Calculated properties

1. CrRu$_2$MgZn (No. 59), biaxial ε$_∥$ = +1.5%, (100) plane: r²SCAN+SOC density of states N(E) averaged over approximately E$_F$ ± 0.4 eV 0.694 states/eV per atom
2. Hf3Zr2TiCu6 (Cmm2): HSE density of states N(E) averaged over approximately E$_F$ ± 0.4 eV 0.446 states/eV per atom
3. HfZr$_2$Pt$_2$NiAl$_3$ (No. 8): GGA-PBEsol density of states N(E) averaged over approximately E$_F$ ± 0.4 eV 0.474 states/eV per atom
4. Mn$_2$PdAu$_3$ (No. 65): GGA-PBEsol density of states N(E) averaged over approximately E$_F$ ± 0.4 eV 0.520 states/eV per atom, largest atomic spin magnetic moment 3.865 μ_B
5. YNi$_4$B (No. 191), under 10 GPa: LDA density of states N(E) averaged over approximately E$_F$ ± 0.4 eV 0.534 states/eV per atom
6. TaNb2Si6 (I212121), I212121 order with 67% unlike pairs: r²SCAN density of states N(E) averaged over approximately E$_F$ ± 0.4 eV 0.295 states/eV per atom, E − E(C222 ordering) 0.021 meV per atom
7. CoGa$_3$ (No. 136): GGA-PBEsol density of states N(E) averaged over approximately E$_F$ ± 0.4 eV 0.348 states/eV per atom, shear modulus (VRH average) 73.39 GPa, E$_{Hill}$ 181.7 GPa, elastic tensor component C$_{11}$ 226.4 GPa, elastic tensor component C$_{12}$ 67.58 GPa, elastic tensor component C$_{13}$ 76.04 GPa
8. RuIrO$_4$ (No. 31): r²SCAN density of states N(E) averaged over approximately E$_F$ ± 0.4 eV 0.478 states/eV per atom
9. USb$_2$ (No. 129), +1.5% axial strain along [110] at fixed cross-section: GGA-PBEsol density of states N(E) averaged over approximately E$_F$ ± 0.4 eV 2.180 states/eV per atom, largest atomic spin magnetic moment 1.798 μ_B, E$_{strain}$ 3.192 meV per atom, uniaxial stress (tension positive) 2.607 GPa [observed: unstrained USb2 (P4/nmm): ordered moment 1.88 μB (for U)]
10. Pt$_2$Ni (No. 71), FM spin arrangement: r²SCAN density of states N(E) averaged over approximately E$_F$ ± 0.4 eV 1.101 states/eV per atom, spin polarization near the Fermi level -48.04 %, largest atomic spin magnetic moment 0.957 μ_B
11. MnFePtNi (Pmmm), at 1.5 GPa: GGA-PBEsol density of states N(E) averaged over approximately E$_F$ ± 0.4 eV 0.903 states/eV per atom, largest atomic spin magnetic moment 2.989 μ_B
12. Ti4PbN2 (#63): mTASK density of states N(E) averaged over approximately E$_F$ ± 0.4 eV 0.452 states/eV per atom
13. TaAl$_2$O$_4$ (No. 74), using the TaGa$_2$O$_4$ cell parameters: BEEF-vdW density of states N(E) averaged over approximately E$_F$ ± 0.4 eV 0.507 states/eV per atom
14. Ni2MnFe (Pmm2): HSE12 density of states N(E) averaged over approximately E$_F$ ± 0.4 eV 0.296 states/eV per atom, spin polarization near the Fermi level -30.33 %, largest atomic spin magnetic moment 3.849 μ_B
15. Sn$_3$V$_3$C$_4$Ge$_2$ (No. 25), using the Sn$_3$Si$_3$C$_4$Ge$_2$ cell parameters: BEEF-vdW density of states N(E) averaged over approximately E$_F$ ± 0.4 eV 0.682 states/eV per atom
16. AlB2-type MnB$_2$ (No. 191), shear strain of +3.38% between the [1-100] and [0001] directions: OFR2 density of states N(E) averaged over approximately E$_F$ ± 0.4 eV 0.211 states/eV per atom, largest atomic spin magnetic moment 2.644 μ_B [observed: unstrained MnB2 (P6/mmm): ordered moment 2.6 μB (for Mn, by neutron diffraction)]
17. Ti4Ru2NiAl9 (P4mm), +3% uniaxial strain along [001], other dimensions held: r²SCAN density of states N(E) averaged over approximately E$_F$ ± 0.4 eV 0.654 states/eV per atom, E$_{strain}$ 7.636 meV per atom, uniaxial stress (tension positive) 5.556 GPa
18. Fe$_8$Co$_3$Pt$_2$Ni$_3$ (No. 38), biaxial ε$_∥$ = +1.6%, (100) plane: r²SCAN density of states N(E) averaged over approximately E$_F$ ± 0.4 eV 0.748 states/eV per atom, spin polarization near the Fermi level -63.14 %, largest atomic spin magnetic moment 3.040 μ_B
19. ZrMn$_2$Zn$_3$ (No. 123), biaxial ε$_∥$ = -1%, (001) plane: r²SCAN density of states N(E) averaged over approximately E$_F$ ± 0.4 eV 0.495 states/eV per atom, largest atomic spin magnetic moment 3.889 μ_B, E$_{strain}$ 0.871 meV per atom, average in-plane normal stress (+ tensile, − compressive) -0.949 GPa
20. TaNb2Mo8 (C2/m), +2% biaxial strain in the (001) plane: GGA-PBEsol density of states N(E) averaged over approximately E$_F$ ± 0.4 eV 0.539 states/eV per atom, E$_{strain}$ 13.89 meV per atom, average in-plane normal stress (+ tensile, − compressive) 7.029 GPa
21. Ta$_2$AsP (No. 44), ordered, space group Imm2, 17% unlike pairs: LDA density of states N(E) averaged over approximately E$_F$ ± 0.4 eV 0.205 states/eV per atom
22. Cr$_2$Te$_2$BrI (No. 25), spin polarization neglected: rev-vdW-DF2 density of states N(E) averaged over approximately E$_F$ ± 0.4 eV 1.648 states/eV per atom, ΔE vs. ferromagnetic start 1167 meV per Cr atom
23. Y$_2$NiGe$_3$ (No. 191): MS0 density of states N(E) averaged over approximately E$_F$ ± 0.4 eV 0.365 states/eV per atom
24. NpAlGa (No. 194): OFR2 density of states N(E) averaged over approximately E$_F$ ± 0.4 eV 1.292 states/eV per atom, spin polarization near the Fermi level 20.08 %, largest atomic spin magnetic moment 3.410 μ_B
25. Mn3Zn11 (Immm): optPBE-vdW density of states N(E) averaged over approximately E$_F$ ± 0.4 eV 0.516 states/eV per atom, spin polarization near the Fermi level -29.29 %, largest atomic spin magnetic moment 3.173 μ_B
26. Cd$_6$SSe$_2$Te$_3$ (No. 12): GGA-PBEsol density of states N(E) averaged over approximately E$_F$ ± 0.4 eV 0.306 states/eV per atom
27. Ti$_5$S$_4$Se$_6$ (No. 12), ordered, space group C2/m, 53% unlike pairs: rev-vdW-DF2 density of states N(E) averaged over approximately E$_F$ ± 0.4 eV 0.334 states/eV per atom
28. VO (F-43m): revTPSS (remark: not the ground state) density of states N(E) averaged over approximately E$_F$ ± 0.4 eV 0.753 states/eV per atom, spin polarization near the Fermi level 41.95 %, largest atomic spin magnetic moment 1.901 μ_B, ΔE (vs. R-3m phase) 111.0 meV per atom
29. La$_4$AgPdSn$_8$ (No. 8): r²SCAN density of states N(E) averaged over approximately E$_F$ ± 0.4 eV 0.352 states/eV per atom
30. V$_5$Rh$_6$Ni (No. 71), under uniaxial strain of -3% in the [100] direction: r²SCAN density of states N(E) averaged over approximately E$_F$ ± 0.4 eV 0.940 states/eV per atom, E$_{strain}$ 6.276 meV per atom, uniaxial stress (tension positive) -4.765 GPa
31. Cr4CP3 (C2): MS-B86bl density of states N(E) averaged over approximately E$_F$ ± 0.4 eV 0.629 states/eV per atom
32. TiCo2Al (P4/mmm), on the lattice of MnCo2Al: GGA-PBEsol density of states N(E) averaged over approximately E$_F$ ± 0.4 eV 0.747 states/eV per atom